First-principles data

polar orthorhombic ZrO2, Y(Zr), 1 in 8 | r2SCAN+rVV10 | M_tot per cell: 1 Bohr magnetons | largest local magnetic moment (spin contribution): 0.413 Bohr magnetons
Ti2Se (C2/m), (100) surface, 6.9 Å film | mBEEF | vacuum work function: 4.12 eV
RhTeBr (C2/m), 2D slab, 1 layer | r2SCAN+D3(BJ) | electron affinity: 4.34 eV
Cd8Se7Te (Pm), S(Se) (site 4 of 5), 1 in 14 | r2SCAN | lattice parameter a: 7.122 Å | b lattice parameter: 8.731 Å | cell length c: 7.555 Å | average bond length at the dopant site (4 nearest neighbors): 2.555 Å | change in average atomic volume: -0.799 %
MgZnO2 (100) (P-4m2), 14.6 Å film | PBEsol+D3(BJ) | ionization potential: 5.55 eV
KNa2YCl6 (R3) | r2SCAN | lattice parameter a: 7.107 Å | cell length c: 19.33 Å
CsSbF4 (100) (C2), 11.3 Å film | PBEsol | ionization potential: 6.69 eV
MgCu2In (P63/mmc) | PBEsol | frequency of the lowest Γ-point optical mode (negative values denote imaginary frequencies): 66.34 cm⁻¹
Nb2CoSi2 (C2/m), Al substituting for Co, 1 in 6 | r2SCAN | density of states N(E) averaged over approximately E_F ± 0.4 eV: 0.476 states/eV per atom
HfTiSi2O8 (Pm), Er(Hf), 1 in 4 | r2SCAN (remark: doubtful: it includes the strain energy of another functional's geometry) | ΔE_sub: 2.82 eV
PbCdSTe (R3m) | PET-OMat-S (machine-learned potential) | formation energy per atom: -0.40 eV/atom
Ba2ScTaO6 (P4/mmm) | WC | calculated band gap E_g: 1.00 eV [expt.: Ba2ScTaO6 (Fm-3m): band gap 4.66 eV (powder, diffuse reflectance)]
Nb3Mo (Fm-3m) | r2SCAN | density of states N(E) averaged over approximately E_F ± 0.4 eV: 1.076 states/eV per atom
CaLaPt4In2 (11-20) (P-6m2), 4.6 Å film | PBEsol | vacuum work function: 3.64 eV
Ru2Co (P-6m2), (11-20) surface, 4.0 Å film | HSE06 | calculated band gap E_g: 0.00 eV
Cd2HgS2Te (I-4m2), Au substituting for Cd, 1 in 10 | PBE0 (remark: doubtful) | calculated widest DOS gap near the Fermi level E_F: 1.094 eV | calculated energy of the lowest unoccupied state relative to the highest occupied state: 1.094 eV
FeCoSi (10-10) (P-62m), 5.1 Å film | HISS (remark: doubtful) | vacuum work function: 4.41 eV
InSe3 (P1) | rVV10 (remark: doubtful) | reciprocal of the direction-averaged inverse hole effective mass: 0.938 m_0
Mn3Ge (P63/mmc), Si(Ge), 1 in 6 | PBEsol | lattice parameter a: 5.070 Å | cell length c: 4.095 Å | average bond length at the dopant site (12 nearest neighbors): 2.519 Å | change in average atomic volume: -0.778 %
Mg3Pt4Zn (I4/mmm), neutral Mg(Zn), 32-atom cell | r2SCAN | density of states N(E) averaged over approximately E_F ± 0.4 eV: 0.232 states/eV per atom
NbSn2S6 (R-3), 2D slab, 1 layer | HSE06+D3(BJ) | density of states N(E) averaged over approximately E_F ± 0.2 eV: 0.208 states/eV per atom
Ba2AuO2Cl (R-3m), Se(Cl), 1 in 7 | r2SCAN+D3(BJ)-ATM | calculated widest DOS gap near the Fermi level E_F: 2.628 eV | calculated energy of the lowest unoccupied state relative to the highest occupied state: 0.000 eV
CrAs2 (Pnn2), neutral V(As), 36-atom cell | PBEsol | avg. 1NN radial relaxation around the defect (+ outward, − inward): -0.062 Å | greatest distance moved by any host atom: 0.252 Å
Zr2Pd4ZnAl (P-3m1), (10-10) surface, 11.1 Å film | HSE06 | calculated band gap E_g: 0.00 eV